DFT results

DFT-LDA predicts that SrMg2Bi2 in P-3m1 (+1.2% uniaxial strain along [11-20]) has a volume of 31 Å³ per atom.

DFT (PBEsol) gives the ytterbium tin oxide Yb$_3$SnO in Pm$\bar{3}$m a bulk modulus of 72 GPa.

DFT (PBE) gives ordered Sr$_{0.25}$Ca$_{0.75}$O in C2/m a volume of 15 Å³ per atom.

LAK predicts that the silver cadmium vanadium oxide AgCdVO$_4$ in Pnma (-3.6% uniaxial deformation along [001]) has a calculated band gap of 2.3 eV.

SevenNet-l3i5 (machine-learned potential) predicts that the scandium indium aluminum oxide ScInAl$_2$O$_6$ in R3 (remark: without LO-TO splitting) has a highest zone-center phonon of 671 cm⁻¹.

r2SCAN meta-GGA gives FeCoNi$_2$ intermetallic in Pmm2 a magnetic moment of 1.5 μB per atom.

DFT (PBEsol) gives the strontium hafnium titanium oxide Sr$_2$HfTiO$_6$ in Fm$\bar{3}$m (biaxially strained by +0.8% in the (001) plane) a volume of 13 Å³ per atom.

PBE+U gives Eu$_5$Zn$_2$Ga$_7$ intermetallic in Cmcm a volume of 24 Å³ per atom.

DFT (PBEsol) gives the magnesium chloride MgCl$_2$ in Pnnm (remark: doubtful) a Poisson's ratio (Hill average) of 0.250.

Experimentally, unstrained PbTiO3 (P4mm) has a volume of 12.63 Å³/atom (diffraction). PBEsol+U gives tetragonal PbTiO3 in P4mm (+1.6% biaxial strain in the (001) plane) a volume of 13 Å³ per atom.

BLYP predicts that the hafnium tungsten oxide HfWO$_4$ in P4/mmm has a formation energy of -2.6 eV per atom.

DFT (PBEsol) gives the copper indium oxide CuInO$_2$ in P3m1 a density of states within about 0.2 eV of the Fermi level of 0.428 states/eV per atom and a mean Fermi velocity of 1.965 10⁵ m/s.

PET-OMat-S (machine-learned potential) predicts that PtNi$_3$ intermetallic in Pmmm has a formation energy of 0.0 eV per atom.

MACE-MPA-0 (machine-learned potential) gives the tin niobium oxide SnNb$_2$O$_6$ in R3 a formation energy of -2.4 eV per atom.

BLYP predicts that Bi$_5$Ga$_6$Sb in Cm (-1.5% uniaxial deformation along [010]) has a volume of 35 Å³ per atom.

rev-vdW-DF2 gives ordered W$_{0.5}$Mo$_{0.5}$Te$_2$ in P$\bar{3}$m1 ([0001] axis strained by +2%, remaining dimensions unchanged) a mean distance to the nearest neighbour of 2.736 Å, a shortest distance from Te to its first shell of neighbours of 2.733 Å and a longest distance from Te to its first shell of neighbours of 2.739 Å.

DFT-LDA gives beta-NaFeO2-type MgN$_2$Si (same cell size and shape as MnSiN$_2$) a hole mass (harmonic mean over directions) of 1.417 m_e.

PET-OMAD-S (machine-learned potential) predicts that Ta2S5 in C2/m (remark: doubtful: it relaxed to a cell whose proportions differ from the given one's by over 8%) has a formation energy of -0.7 eV per atom.

DFT (PBEsol) gives GeHf$_4$O$_{16}$Si$_2$Sn in P$\bar{4}$m2 (-1.6% uniaxial deformation along [001]) a calculated smallest direct gap of 3.811 eV.

optB88-vdW gives MnCoAl$_2$ intermetallic in P4/mmm (biaxially strained by +1.2% in the (110) plane) a density of states within about 0.2 eV of the Fermi level of 0.685 states/eV per atom, a mean Fermi velocity of 2.982 10⁵ m/s, a spin polarisation near the Fermi level of -64.37 % and a largest spin moment on one atom of 1.546 μB.

DFT (PBEsol) predicts that HgMn$_2$SeTe$_2$ in P3m1 (remark: not the ground state) has a largest spin moment on one atom of 4.313 μB.

DFT (PBEsol) predicts that GeO$_8$Si$_2$Zr in I$\bar{4}$ (biaxially strained by +0.75% in the (001) plane) (remark: doubtful) has a hole mass (harmonic mean over directions) of 1.277 m_e.

PET-MAD-S 1.6 (machine-learned potential) gives LiAgH2 in R-3m a lowest optical phonon at the zone centre (negative if imaginary) of -232.4 cm⁻¹.

AM05 predicts that CoPtAl2 in P4/mmm (remark: doubtful: it includes the strain energy of another functional's geometry) has a formation energy of -0.8 eV per atom.